1. monoclinic RuCoNi (C2/m): HISS net moment 1.58 μB/atom
2. monoclinic Ti$_3$SiO$_8$ (P2/m), Pd dopant on a Si site, 1 in 4: r2SCAN meta-GGA substitution energy 6.57 eV
3. InTe (Pnnm): r2SCAN meta-GGA volume 30.1 Å³/atom; vs observed: InTe (Fm-3m): volume 29.22 Å³/atom (diffraction)
4. trigonal Ba$_3$ScFe$_2$O$_9$ (P$\bar{3}$m1): PBEsol+DMFT largest lasting moment of a d shell in the paramagnet 3.414 μB, largest instantaneous moment of a d shell 3.621 μB
5. orthorhombic WTiO$_4$ (110) (Pmc2$_1$), 3.6 Å film: r2SCAN meta-GGA mean distance to the nearest neighbour 1.839 Å, distance between the film's outermost nuclei 2.240 Å, shortest distance between two atoms 1.810 Å
6. hexagonal Zr$_4$RuAlC$_2$ (P$\bar{6}$m2), N dopant on a C site, 1 in 8: r2SCAN meta-GGA substitution energy -1.95 eV
7. monoclinic In$_4$Ga$_2$Sb$_5$P (C2): r2SCAN meta-GGA density of states within about 0.4 eV of the Fermi level 0.514 states/eV per atom, energy of mixing from In2GaSb3 and In2GaP3 in the C2/m structure 4.294 meV/atom
8. Mg$_3$Ga$_2$Al, (010) film, about 7 Å thick ({001} on the underlying tetragonal axes), with In for the outermost Mg: HSE12+SOC calculated band gap 0.00 eV
9. monoclinic Rh$_3$Cu$_7$ (110) (C2/m), 14.1 Å film: HSEsol work function 4.73 eV
10. rhombohedral HfZrAsP (R3m), neutral interstitial P, 28-atom cell: MS0 density of states within about 0.4 eV of the Fermi level 0.340 states/eV per atom
11. TlCu3S2 (C2/m), (100) surface, 13.3 Å film: HSE06 hybrid DFT calculated smallest direct gap 1.212 eV
12. TiRh$_2$, (010) film, about 12 Å thick, with Ta for the outermost Ti: r2SCAN meta-GGA work function 4.94 eV